First-principles data

Ge$_2$SiSe$_6$ (C2/c) by hybrid DFT (HSE06) → high-frequency relative permittivity 6.57, real part of the refractive index 2.56, optical anisotropy Δn 0.122, sub-bandgap reflectance 0.192, optical polarizability 37.2 Å³ per formula unit
GaAlN2 (Pmc21) by DFT (r2SCAN) → high-frequency relative permittivity 4.76, ionic permittivity 4.21, real part of the refractive index 2.18, optical anisotropy Δn 0.038, sub-bandgap reflectance 0.138, optical polarizability 5.78 Å³ per formula unit [observed: Al0.5Ga0.5N (alloy, P63mc): electronic permittivity = 4.4 (film, in the basal plane, infrared ellipsometry)]
Ba2HoRuO6 (Fm-3m) by DFT (r2SCAN) → upper limit of the phonon spectrum 776 cm-1, centroid of the phonon DOS 290 cm-1, Θ$_D$ from the first moment of the phonon DOS 557 K, largest gap in the phonon spectrum 107 cm-1, zero-point energy (ZPE) 54.0 meV per atom, heat capacity per unit mass at constant volume and 298 K 0.323 J g⁻¹ K⁻¹
Ba$_4$SiAs$_4$ (P$\bar{4}$3n), temp. 300 K by r2SCAN+rVV10 → phonon thermal conductivity 1.4 W/m·K, κ$_L$ (isotopically pure) 1.4 W/m·K, κ$_{lat}$ (grain size 100 nm) 0.93 W/m·K, phononic thermal diffusivity 1.2 mm²/s, C$_V$/V 1.21 MJ/(m³ K), heat-capacity-weighted relative anharmonic linewidth (% of phonon frequency) 2.0